DFT results

[r²SCAN] orthorhombic Mg2Cd3SSe4 (space group Imm2): volume per atom = 27.1 Å3/atom
[r2SCAN+SOC] tetragonal LaLuZrGa2 (space group I-4m2): volume per atom = 24.8 Å3/atom
[HSE12s] orthorhombic BaZn3O4 (space group Cmmm): volume per atom = 15.5 Å3/atom
[rev-vdW-DF2] Ti2Al (space group P63/mmc): volume per atom = 16.4 Å3/atom
[optB88-vdW] monoclinic Zn4Hg2Se4TeS (space group Cm): volume per atom = 26.4 Å3/atom
[GGA-PBEsol] rhombohedral Sn2Si7C (space group R3m), -1.5% biaxial strain parallel to (0001): volume per atom = 20.0 Å3/atom
[vdW-DF] YFI2 (space group P63/mmc): volume per atom = 30.0 Å3/atom
[MACE-MPA-0 (machine-learned potential)] orthorhombic Si2CGe (space group Fmm2): volume per atom = 16.2 Å3/atom
[PET-OMAD-S (machine-learned potential)] tetragonal SrAuSn3 (space group I4mm): volume per atom = 27.1 Å3/atom
[BEEF-vdW] monoclinic Al2In2PAs3 (space group C2/m): volume per atom = 20.8 Å3/atom
[GGA-PBEsol] cubic CsRbV2N4 (space group F-43m): volume per atom = 17.6 Å3/atom
[SOGGA] trigonal sodium yttrium sulfide (space group P-3m1): volume per atom = 22.3 Å3/atom; vs experiment: NaYS2 (R-3m): volume = 22.49 Å³/atom (302 K, diffraction)